Computed values

Formula; Space group; Functional; Result; observed
wurtzite boron nitride; -; r2SCAN meta-GGA; formation energy -1.30 eV per atom; formation enthalpy -263.2 kJ/mol (powder, 298.15 K, fluorine bomb calorimetry)
monoclinic Na2LuInO4; C2/m; HSE06 hybrid DFT; calculated band gap 4.23 eV; -